DFT results

trigonal tantalum niobium vanadium nitride Ta2Nb3VN6 (space group P3) / DFT-PBEsol / N(E) within ~0.4 eV of E_F: 0.213 states/eV per atom / mixing energy relative to Ta5VN6 and Nb5VN6 in the P-6 structure: 4.927 meV atom⁻¹
monoclinic ordered Ge1.5Sn1.5N4 (space group C2), neutral interstitial H, 28-atom host supercell, chemical potentials taken from the elemental phases / DFT-PBEsol / defect formation energy: 0.23 eV
GeTiO3 (space group R-3) / rVV10 / V/N: 14.2 Å^3/atom
rhombohedral ordered In0.4Ga0.6As(11-20) (space group R3m), t_film = 4.1 Å / r2SCAN+D3(BJ) (remark: doubtful: it includes the strain energy of another functional's geometry) / surface energy: 0.60 J/m2
tetragonal ordered Hf0.5Ti0.5GeO4 (space group I-4m2), Ga dopant on a Ge site (site 1 of 2), sublattice concentration 1/4 / DFT (LDA) / theoretical largest eigenvalue gap in the neighborhood of the Fermi level: 2.801 eV / theoretical ε(lowest unoccupied) − ε(highest occupied): 0.000 eV
Ge2SSe (space group P21/m) / HSE06@PBE / theoretical band-gap energy: 1.42 eV; vs experiment: Ge2SSe (alloy, Pnma): band gap = 1.38 eV (polarised absorption and photoreflectance)
hexagonal Ta2W3CN4 (space group P-6m2) / DFT-PBE / N(E) within ~0.4 eV of E_F: 0.395 states/eV per atom
tetragonal TiTaRu2 intermetallic (space group P4/mmm) / PET-MAD-S 1.6 (machine-learned potential) / E_form: -0.62 eV/atom
Bi2InSbS2Te4, Pb dopant on a Bi site (site 2 of 2) in a sheet, sublattice concentration 1/4 / r2SCAN+rVV10 (remark: doubtful: it includes the strain energy of another functional's geometry) / energy of substitution: 0.39 eV
monoclinic Ta2WMo2 intermetallic (space group C2/m), (100) face, t_film = 13.1 Å / DFT-PBE / surface energy: 2.95 J/m2
trigonal molybdenum tin silicide MoSnSi(0001) (space group P3_212), t_film = 11.7 Å / DFT (r2SCAN) / surface energy: 1.27 J/m2
hcp Cu (space group P63/mmc), (0001) surface, 4.1 Å film / DFT (r2SCAN) / work function: 4.78 eV; vs experiment: Cu (Fm-3m): work function = 4.48 eV (clean surface)